rev-vdW-DF2 run on LiAuTaCl₆ in R3, #146, at 1 GPa finished: cell volume per atom = 22.0 Å^3/atom
DFT-PBE run on CaCu2O2 in I41/amd, -2% biaxial strain in the (001) plane finished: cell volume per atom = 13.2 Å^3/atom
DFT-PBEsol run on Ag₉Pd₅ in P3m1, #156 finished: cell volume per atom = 15.8 Å^3/atom
DFT-PBEsol run on La₂WO₆ in P2₁2₁2₁, #19, +2% uniaxial strain along [010] finished: cell volume per atom = 14.7 Å^3/atom [observed: unstrained La2WO6 (Pmn21): volume 15.04 Å³/atom (298 K, diffraction)]
DFT-PBEsol run on Sc₄InN₅ in C2/m, #12, -1% uniaxial strain along [010] finished: cell volume per atom = 11.4 Å^3/atom
DFT-r2SCAN run on Ce₂GaSb₄As in I4mm, #107, -2.4% biaxial strain in the (001) plane finished: cell volume per atom = 24.4 Å^3/atom
r2SCAN+D4 run on monoclinic BaBiO₃ in C2/m, #12, +3% biaxial strain in the (100) plane finished: cell volume per atom = 17.2 Å^3/atom [observed: unstrained BaBiO3 (C2/m): volume 16.42 Å³/atom (diffraction)]
PET-OMat-S (machine-learned potential) run on Pd₂Pt₂GeSi₃ in Pm, #6 finished: cell volume per atom = 15.6 Å^3/atom
GFN1-xTB (tight binding) run on InGaP2 in P3m1, P3m1 order with 50% unlike pairs finished: cell volume per atom = 24.1 Å^3/atom
DFT-PBEsol run on Cd2InVO6 in C2/m finished: cell volume per atom = 11.6 Å^3/atom
DFT-r2SCAN run on In₂Ga₄As₅Sb in P3m1, #156, -2% uniaxial strain along [11-20] finished: cell volume per atom = 25.4 Å^3/atom
DFT-PBE run on CrFeO₃ in R-3, #148, +1.2% uniaxial strain along [0001] finished: cell volume per atom = 10.1 Å^3/atom
PET-OMat-S+D3(BJ) (machine-learned potential) run on AlB5N5Sb in Cm finished: cell volume per atom = 13.3 Å^3/atom
DFT-PBEsol run on B₃N₂As in P3m1, #156 finished: cell volume per atom = 8.2 Å^3/atom
MACE-MPA-0 (machine-learned potential) run on SnO₂ in Fd-3m, #227, at 1.5 GPa finished: cell volume per atom = 29.4 Å^3/atom [observed: SnO2 (P42/mnm) at ambient pressure: volume 11.92 Å³/atom (diffraction)]
SevenNet-0 (machine-learned potential) run on VCo₂Ge in Fm-3m, #225, at 12 GPa finished: cell volume per atom = 11.5 Å^3/atom
MS2 run on fluorite-type PtSn2 in Fm-3m finished: cell volume per atom = 22.1 Å^3/atom [observed: volume 22.25 Å³/atom (diffraction)]
DFT-PBEsol run on gamma-HMnO₂ in P2₁/c, #14, at 4 GPa finished: cell volume per atom = 7.8 Å^3/atom [observed: HMnO2 (P21/c) at ambient pressure: volume 8.45 Å³/atom (diffraction)]
DFT (LDA) run on Zn₃HgSTe₃ in Pmm2, #25 finished: cell volume per atom = 26.5 Å^3/atom
GFN1-xTB (tight binding) run on InGa₄AlP₆ in R3, #146 finished: cell volume per atom = 22.7 Å^3/atom
DFT-PBEsol run on BaSr₃Si₄N₈ in Cm, #8 finished: cell volume per atom = 14.0 Å^3/atom
PBE+D3(BJ) run on HfTiS₄ in P-3m1, #164 finished: cell volume per atom = 19.9 Å^3/atom
revPBE run on PbSi₂CGe₂ in P3m1, #156 finished: cell volume per atom = 21.5 Å^3/atom
DFT-PBE run on CuSn4 in Ccce, +1.5% biaxial strain in the (010) plane finished: cell volume per atom = 25.1 Å^3/atom
DFT-PBEsol run on Mg₂GeO₂Se₂ in Cm, #8, -1.5% uniaxial strain along [010] finished: cell volume per atom = 19.7 Å^3/atom
LAK run on HfTi₆C₇ in R-3m, #166 finished: cell volume per atom = 10.7 Å^3/atom
revPBE run on Pb₂HfSnO₆ in Fm-3m, #225 finished: cell volume per atom = 14.6 Å^3/atom
DFT-r2SCAN run on pyrochlore Y₂Ge₂O₇, -1.2% uniaxial strain along [111] finished: cell volume per atom = 11.0 Å^3/atom [observed: unstrained Y2Ge2O7 (P41212): volume 13.02 Å³/atom (diffraction)]
DFT-PBE run on TiPtSi in F-43m, #216, -0.8% biaxial strain in the (001) plane finished: cell volume per atom = 17.0 Å^3/atom
DFT-PBE run on Al3As2Sb in Imm2 finished: cell volume per atom = 25.6 Å^3/atom
PET-MAD-S 1.6+D3(BJ) (machine-learned potential) run on Ga₂AlP₃ in P6₃mc, #186 finished: cell volume per atom = 20.1 Å^3/atom
DFT-PBEsol run on ReVAsP in P3m1, at 1.5 GPa finished: cell volume per atom = 14.0 Å^3/atom